| crystal | space group | case | method | remark | result | measured |
|---|---|---|---|---|---|---|
| ZrRhPdCo | Pmmm | - | HSE06 hybrid DFT | doubtful: it includes the strain energy of another functional's geometry | formation energy -0.81 eV/atom | - |
| Mg3WAu12 | P4/mmm | - | r2SCAN meta-GGA | - | density 15.69 g/cm³; mean distance to the nearest neighbour 2.879 Å; lattice constant a 4.163 Å; lattice constant c 16.00 Å; mean distance from the Au site to its 12 nearest neighbours 2.906 Å | - |
| Ti4Ir3 | R-3 | - | r2SCAN meta-GGA | - | formation energy -0.85 eV/atom | - |
| C4HN5 | P21/c | +1.5% uniaxial strain along [100] | rVV10 | - | volume 12.3 Å³/atom | unstrained C4HN5 (P21/c): volume 12.52 Å³/atom (110 K, diffraction) |